DFT results

crystal; space group; system; theory; remark; calculated bandgap [eV]; observed
WSSe; Cm; sheet, 1 layer; DFT-LDA; -; 1.73; WSSe (P3m1): optical gap 1.84 eV (film, 1 layer, photoluminescence band centre)
NaYF4; -; (11-20) film, about 8 Å thick ({110} on the underlying cubic axes), with Tl for the outermost Y; HSEsol; -; 5.42; -
GeSb2Se2Te2; R3m; -; DFT-LDA; -; 0.30; -
zinc-blende GaP; F-43m; (110) surface, 15.4 Å film; WC; -; 1.05; bulk GaP (zinc blende, F-43m): band gap 2.26 eV (indirect)
Sn2Ge2Se3Te; Pm; sheet, 2 layers; DFT (PBEsol); -; 0.38; -
monoclinic Zr2NbMoC4(010) slab; C2/m; film thickness 8.0 Å; DFT (PBE); -; 0.00; -
trigonal Ge2SiC(11-20) slab; P3m1; film thickness 8.8 Å; WC; -; 0.00; -
alpha-gallium(III) oxide(0001) slab; -; film thickness 4.5 Å; HSE06@PBE; -; 4.01; bulk Ga2O3 (α, corundum, R-3c): band gap 5.1 eV
Cs2TeI6; Fm-3m; (111) surface, 6.7 Å film; DFT (PBEsol); -; 1.63; bulk Cs2TeI6 (Fm-3m): optical gap 1.52 eV (optical)
Ta3HfTi4Si8; Pmm2; -; rVV10; -; 0.00; -
rhombohedral CaMgS2(10-10) slab; R-3m; film thickness 4.5 Å; HSEsol; -; 3.12; -
orthorhombic TaNi3; -; -; vdW-DF-cx; -; 0.00; -
In4As3Sb; P-43m; -; B3LYP; doubtful: the run may have ended in a false, metastable or unconverged electronic or spin state; 0.00; -
monoclinic ordered Mg0.25Zn0.75O; Pm; -; HSE06@PBE; -; 2.94; Mg0.25Zn0.75O (alloy, P63mc): band gap 3.83 eV (film, optical absorption)
rock-salt strontium telluride(110) slab; -; film thickness 14.0 Å; DFT (PBEsol); -; 1.46; bulk SrTe (Fm-3m): smallest direct gap 3.6 eV (optical spectroscopy)
monoclinic ordered Hf0.5Zr0.5S2; C2/m; -; DFT (PBEsol); -; 0.63; -
trigonal titanium disulfide; P-3m1; ultrathin sheet, 4-layer; PBE+D3(BJ); -; 0.00; TiS2 (P-3m1): band gap 1.0 eV (film, 1 layer, ARPES)
indium arsenide; -; (110)-oriented slab, approximately 9 Å thick, with Sb on the outermost As sites; HSE06@PBE; -; 1.18; -
trigonal platinum disulfide; P-3m1; -; DFT-LDA; -; 0.00; band gap 0.95 eV (layer-type structure)
tetragonal WNb2MoO10; P-4m2; -; HSE06 hybrid DFT; -; 0.00; -
hexagonal Ti2GaAs3(11-20) slab; P-6m2; film thickness 5.4 Å; DFT (PBE); -; 0.00; -
CuPt-ordered Ga0.5Al0.5As(11-20) slab; -; film thickness 8.0 Å; BLYP; -; 1.24; -
ZrWN2; P-6m2; -; DFT (PBE); -; 0.00; -
rhombohedral ordered Sn0.5Ge0.5(11-20) slab; R-3m; 4.4 Å slab, dangling bonds saturated with H; DFT (PBEsol); -; 1.45; -